We ran optB86b-vdW on Hf$_{2}$SnS$_{2}$Se$_{4}$ (space group P3m1) (-3% biaxial strain in the (0001) plane) and found that its energy relative to the unstrained cell is 21.35 meV/atom and its mean in-plane stress, positive in tension is -4.843 GPa. We ran DFT-HSE06 on AgGaSe2 (space group P-4m2) (+2.4% uniaxial strain along [110], other dimensions held) and found that its theoretical smallest direct gap is 0.835 eV. Measurements on unstrained AgGaSe2 (chalcopyrite, I-42d) find a band gap of 1.83 eV (300 K). We ran DFT-r2SCAN on K$_{2}$TaNbO$_{6}$ (space group Imm2) (-1% biaxial strain in the (010) plane) (remark: doubtful: two programs disagree under PBEsol) and found that its mean in-plane stress, positive in tension is -1.998 GPa. When YAlO$_{3}$ (yttrium orthoaluminate) (space group Pnma) (-1.2% uniaxial strain along [100]) is calculated with r2SCAN+D3(BJ), the energy relative to the unstrained cell is 1.160 meV/atom and the uniaxial stress, positive in tension is -3.088 GPa. When orthorhombic perovskite lanthanum gallate (+2.4% shear strain between [100] and [010]) is calculated with DFT-HSE06, the theoretical smallest direct gap is 5.553 eV. Measurements on unstrained LaGaO3 (orthorhombic perovskite, Pnma) find a band gap of 4.4 eV. When SrNiRuGe$_{2}$ (space group I$\bar{4}$m2) is calculated with DFT-PBEsol, the lowest optical phonon at the zone centre (negative if imaginary) is 133.1 cm⁻¹. We ran DFT-r2SCAN on Y$_{2}$O$_{3}$ (yttria) (space group C2/m) and found that its volume is 13.5 Å³/atom. Measurements on Y2O3 (Ia-3) find a volume of 14.91 Å³/atom (diffraction). We ran DFT (LDA) on B3P2N (space group P3m1) and found that its volume is 9.5 Å³/atom. When MgScAuCu (space group F$\bar{4}$3m) is calculated with BEEF-vdW, the volume is 18.0 Å³/atom. We ran mTASK on MgZn$_{2}$S$_{3}$ (space group R3m) and found that its theoretical smallest direct gap is 4.518 eV. When ZrNb$_{2}$Al (space group P4/mmm) is calculated with PET-OMAD-S (machine-learned potential), the volume is 18.3 Å³/atom. When NbC (niobium monocarbide) (space group Amm2) is calculated with DFT-r2SCAN, the density of states within about 0.4 eV of the Fermi level is 0.721 states/eV per atom and the highest zone-centre vibration of the computed cell is 545.6 cm⁻¹. We ran DFT-HSE06 on VMnAl (space group I4mm) and found that its lowest optical phonon at the zone centre (negative if imaginary) is 252.8 cm⁻¹. When CsKLi2Te2 (space group P-3m1) is calculated with DFT (LDA), the hole mass (harmonic mean over directions) is 0.618 m_e. When Ba$_{2}$TiSnO$_{6}$ (space group Fm$\bar{3}$m) is calculated with HISS, the highest zone-centre vibration of the computed cell is 804.8 cm⁻¹. We ran DFT-r2SCAN on Cs$_{4}$ZnP$_{2}$ (space group R$\bar{3}$m) and found that its lowest optical phonon at the zone centre (negative if imaginary) is 32.62 cm⁻¹, its mean electronic relative permittivity is 4.609 and its long-wavelength refractive index (mean over directions) is 2.147.